First-principles data

Task: estimate the r²SCAN result for AgNbO3 (silver niobium oxide) (No. 12).
Answer: ΔEf -2.10 eV atom⁻¹

Q: What does r2SCAN+rVV10 give for Rh4SnSb3 (Pm)?
A: The bulk modulus B0 is 154 GPa.

Task: estimate the HSE result for Zn4SeS3 (No. 160).
Answer: net spin moment 0.00 μB per atom

Task: estimate the r2SCAN+rVV10 result for Heusler MgPd2Sb.
Answer: density ρ 8.83 g/cm³, E_hull (compound itself excluded from the hull) 22 meV/atom, cohesive energy 3.97 eV atom⁻¹ and electronic DOS g(EF) 0.29 per eV per atom

Task: estimate the r²SCAN result for the (100) surface of ScZr4N (scandium zirconium nitride) (No. 15) (slab: large).
Answer: r²SCAN adsorption energy of OH -2.98 eV

Q: What does r²SCAN give for the (100) surface of ErFeIr (Imma)?
A: The E_surf is 2.03 J m⁻².

Q: What does r2SCANh give for gamma-In2Se3 (No. 169)?
A: The V/N is 29.8 Å³/atom.
As measured, it has a volume of 28.22 Å³/atom (diffraction).

Q: What does HSE06+D3 give for TlNdTe4 (thallium neodymium telluride) (No. 125) (remark: 4f levels left out)?
A: The calculated minimum direct band gap is 1.63 eV and the calculated band gap including spin-orbit coupling is 0.47 eV.

Q: What does r2SCAN with spin-orbit coupling give for AgCuInGaTe4 (No. 82)?
A: The E_inv (r2SCAN, negative for inverted bands) is 0.42 eV.

Q: What does PET-MAD scaled to r2SCAN, in a cluster expansion on structures that the potential relaxed and DFT didn't give for kesterite-type Ag2ZnGeS4 (pair: Ag Zn)?
A: The order–disorder temperature TOD from a cluster expansion fitted to ML-potential energies and scaled to DFT is 1330 K, the antisite concentration at 1000 K from a DFT-scaled cluster expansion of a machine-learned potential is 6.1 % and the ordering energy from an MLIP-based cluster expansion, scaled to DFT is 36 meV/atom.

Task: estimate the r2SCAN+rVV10 result for the (0001) surface of Bi3SbTe6 (R-3m).
Answer: VBM depth below vacuum 5.51 eV

Q: What does r²SCAN give for Ti3Pd7 intermetallic (No. 123)?
A: The ΔEf is -0.60 eV atom⁻¹.

Task: estimate the HSE result for zircon-type LuPO4.
Answer: net spin moment 0.00 μB per atom

Q: What does r²SCAN give for the (11-1) surface of Ge8Si15CS48 (P1)?
A: The E_surf is 0.32 J m⁻².

Task: estimate the r2SCAN+rVV10 result for FeNbTe3 (iron niobium telluride) (No. 11).
Answer: density ρ 6.59 g/cm³, E_hull (compound itself excluded from the hull) 6 meV/atom, cohesive energy 4.20 eV atom⁻¹ and electronic DOS g(EF) 0.19 per eV per atom

Q: What does r²SCAN give for LiW2O6 (lithium tungsten oxide) (No. 71)?
A: The calculated electronic band gap is 0.00 eV.